First-principles data

Within PBEsol+D3(BJ)+SOC, MgBaPH in P63mc, hexagonal ((0001) in-plane biaxial strain of -2%) is found to have a V/N of 21 Å3/atom. ZrNaAsO5 in C2/c, monoclinic was studied in SevenNet-0 (machine-learned potential), where its V/N equals 14 Å3/atom. MgNbZn2 in Fm-3m was studied in HSE, where its V/N equals 16 Å3/atom. Zr3N4 in Pnma was studied in Hartree-Fock+SOC, where its V/N equals 13 Å3/atom. Experimentally, Zr3N4 (I-43d) has a volume of 10.94 Å³/atom (diffraction). B19 AuTi martensite ((001) in-plane biaxial strain of +0.5%) was studied in MS-PBEl, where its V/N equals 17 Å3/atom. Experiment gives unstrained AuTi (Pm-3m) a volume of 17.23 Å³/atom (diffraction). ZnHg2Cd2S5 in R3m, rhombohedral ((0001) in-plane biaxial strain of +0.75%) was studied in r²SCAN, where its V/N equals 25 Å3/atom. Within MS2, Mo2Si in P-3m1, trigonal is found to have a V/N of 14 Å3/atom. MgNi2Nb in P4/mmm, tetragonal was studied in DFT-LDA, where its V/N equals 14 Å3/atom. akimotoite (MgSiO3) in R-3, rhombohedral (+4.5% axial strain in the [0001] direction) was studied in PET-OMAD-S (machine-learned potential), where its V/N equals 9 Å3/atom. Experimentally, unstrained MgSiO3 (R-3) has a volume of 8.75 Å³/atom (diffraction). ordered ZnSe0.5Te0.5 in I-42d, tetragonal was studied in mBEEF, where its V/N equals 26 Å3/atom. Within r²SCAN, SnHgCuNaSSe3 in P1, triclinic is found to have a V/N of 26 Å3/atom. GaFrO2 in I-42d, tetragonal was studied in PET-MAD-S 1.6 (machine-learned potential), where its V/N equals 19 Å3/atom. Within LAK, ScSbO4 in Cmmm, orthorhombic is found to have a V/N of 12 Å3/atom. Mo2WSSe5 in Cm, monoclinic was studied in r2SCAN+rVV10, where its V/N equals 20 Å3/atom. Within HSE, thortveitite-type In2Si2O7 is found to have a V/N of 12 Å3/atom. When it is measured, the volume is 11.89 Å³/atom (300 K, diffraction). Within SevenNet-l3i5 (machine-learned potential), K2Cs2OBr2 in I4/mmm, tetragonal is found to have a V/N of 37 Å3/atom. Within r2SCAN+rVV10, Al4Si4Te3S in Pm, monoclinic is found to have a V/N of 26 Å3/atom. Within r²SCAN, Y2SSe2 in Immm, orthorhombic is found to have a V/N of 28 Å3/atom. Within PBE0, Zn2GeSiAs4 in I-4 is found to have a V/N of 22 Å3/atom. ordered Ta1.5Nb0.5W in P4/mmm, tetragonal was studied in r²SCAN, where its V/N equals 17 Å3/atom. ZrSi in Pm-3m, cubic was studied in WC, where its V/N equals 18 Å3/atom. When ZrSi (Cmcm) is measured, the volume is 17.49 Å³/atom (diffraction). Within HSE, H4NF in P63mc, hexagonal (at 3 gigapascals) is found to have a V/N of 9 Å3/atom. When H4NF (P63mc) at ambient pressure is measured, the volume is 10.17 Å³/atom (diffraction). Within HSE, CuGaTeS in Cc is found to have a V/N of 23 Å3/atom. WB2 in Pmmn, orthorhombic was studied in MACE-MPA-0 (machine-learned potential), where its V/N equals 10 Å3/atom. When WB2 (P6/mmm) is measured, the volume is 8.03 Å³/atom (diffraction). Within r2SCAN+rVV10+SOC, K2ThCl4IBr in Cm is found to have a V/N of 34 Å3/atom. Within AM05, PbTl2I3Cl in Cm, monoclinic is found to have a V/N of 45 Å3/atom. AuLaCa2Ba in P4/mmm, tetragonal was studied in r2SCAN+rVV10, where its V/N equals 41 Å3/atom. β-As2Te3 (-1.5% axial strain in the [0001] direction) was studied in rVV10, where its V/N equals 29 Å3/atom. Experimentally, unstrained As2Te3 (C2/m) has a volume of 28.45 Å³/atom (diffraction). Within AM05, WTa2CN2 in Pm, monoclinic is found to have a V/N of 11 Å3/atom. Within GGA-PBEsol, RhNb in P4/mmm, tetragonal ((100) in-plane biaxial strain of -0.8%) is found to have a V/N of 15 Å3/atom. In the lab, unstrained RhNb (P4/mmm) shows a volume of 15.38 Å³/atom (diffraction). AlCs2Cl5 in P4/mmm, tetragonal was studied in GGA-PBEsol, where its V/N equals 32 Å3/atom. Within r²SCAN, SnPbSSe in R3m, rhombohedral (at 1.5 gigapascals) is found to have a V/N of 26 Å3/atom.